Calculated properties

* CCa$_2$IrZn (P4/mmm): SOGGA average volume per atom 19.2 Å³/atom
* SeSnTe (P6$_3$mc): optB88-vdW DOS within ~0.2 eV of E$_F$ 0.329 states/eV per atom
* HgSe$_2$TeZn$_2$ (Cm), +0.75% [100]/[010] shear strain: r²SCAN E$_{strained}$ − E$_{unstrained}$ 0.075 meV per atom, τ 0.136 GPa
* Ga$_3$S$_3$SeTe$_2$Tl$_3$ (P31m): HSE06+D3(BJ) formation energy per atom -0.33 eV atom⁻¹
* potassium hexafluoroaurate(V) (R$\bar{3}$): vdW-DF-C09 harmonic mean of the directional hole effective masses 3.958 m₀, polycrystalline shear modulus in the Voigt-Reuss-Hill approximation 15.64 GPa, modulus of elasticity (Hill average) 39.49 GPa, C$_{11}$ 50.27 GPa, C$_{12}$ 18.15 GPa
* BrC$_3$N (P2$_1$/m): LDA (remark: doubtful: it relaxed to a cell whose proportions differ from the given one's by over 8%) electron effective mass 0.77 m₀
* tetragonal YC2 (I4/mmm): HSE06 average volume per atom 13.8 Å³/atom [measured: volume 13.95 Å³/atom (diffraction)]
* CN$_4$Nb$_2$Ta$_3$ (P3m1): r²SCAN formation energy per atom -1.14 eV atom⁻¹
* Ga$_2$MgN$_4$Si (I$\bar{4}$2m): r2SCAN+D3(BJ)-ATM min. optical phonon freq. at Γ (imag. as negative) 213.2 cm⁻¹, average high-frequency dielectric constant 4.766, mean long-wavelength refractive index 2.183, optical anisotropy Δn (n$_e$ − n$_o$) 0.017
* AgCuFrRbTe$_2$ (C2/m): r2SCAN+rVV10 average volume per atom 33.9 Å³/atom
* GeSi (P3m1), under biaxial strain of +1.5% in the (0001) plane: Tersoff (force field) min. optical phonon freq. at Γ (imag. as negative) 69.73 cm⁻¹
* Ba$_2$NiO$_6$Sb (Fm$\bar{3}$m): PBEsol formation energy per atom -1.93 eV atom⁻¹